DFT results

HSE run on trigonal CdZn2Se3 (P3m1), under 4.5 GPa pressure finished: cell volume per atom = 23.4 Å³/atom
evGW0@r2SCAN run on trigonal CaAl2SiGeO8 (P3) finished: calculated band gap = 7.76 eV
GGA-PBEsol run on orthorhombic InAl3P3As (Pmm2), biaxially strained by +1.5% in the (001) plane finished: strain energy Es = 3.348 meV per atom, mean in-plane stress σ∥ (positive = tensile) = 1.588 GPa
r²SCAN run on tetragonal Rb3NbO4 (I4/mmm) finished: cell volume per atom = 18.4 Å³/atom
r²SCAN run on SiGe (Pmma), +4.5% biaxial strain in the (010) plane finished: longest Si–X distance (X = first-shell neighbor) = 2.457 Å, strain component in the direction normal to (010) = -1.568 %
r²SCAN run on FrRbLuInI6 (F-43m) (remark: doubtful: the cell and its end members may not have kept one structure) finished: formation energy referenced to the Fm-3m phases of Fr2LuInI6 and Rb2LuInI6 = 0.115 meV per atom
DFT-LDA run on rhombohedral Pt3Sn2Pb (R32) finished: cell volume per atom = 20.5 Å³/atom
GGA-PBEsol run on rhombohedral HgGeSb2 (R-3m), at the lattice parameters of InGeSb2 finished: minimum optical phonon frequency ω_min at the Γ point (imaginary modes negative) = 73.02 cm⁻¹
GGA-PBEsol run on half-Heusler YNiBi, under 4 GPa pressure finished: cell parameter a = 6.305 Å, crystal density = 9.451 g/cm^3, average distance from each atom to its closest neighbor = 2.730 Å, shortest center-to-vertex distance in the Ni coordination polyhedron = 2.730 Å, longest Ni–X distance (X = first-shell neighbor) = 2.730 Å, relative volume change = -3.951 %; vs experimental value: YNiBi (half-Heusler (MgAgAs type), F-43m) at ambient pressure: a = 6.41 Å (single crystal, X-ray diffraction)
r²SCAN run on zircon-type yttrium orthovanadate, [001], [100] shear strain component = +1.5% finished: strain energy Es = 0.460 meV per atom, tangential stress = 0.739 GPa
MACE-MPA-0+D3(BJ) (machine-learned potential) run on monoclinic AsSBr (P21/m) finished: compression modulus = 23 GPa
r²SCAN run on tetragonal CsNaCdSnS4 (I-4) finished: minimum optical phonon frequency ω_min at the Γ point (imaginary modes negative) = 53.16 cm⁻¹